Calculated properties

formula, space group, functional, result, expt.
cubic CoSe2, -, PBE+U, mean atomic volume 17.9 Å3/atom, volume 16.76 Å³/atom (diffraction)
Li3Al2, R-3m, optB86b-vdW, lattice parameter a 4.454 angstrom; lattice parameter c 14.030 angstrom, "a = 4.508, c = 14.259 Å"
KEuGeS4, P2_1, r2SCAN+rVV10, atomization energy per atom 4.13 eV/atom, -
GdSi, Pnma, B3LYP, spin magnetic moment of Gd 7.14 Bohr magnetons, -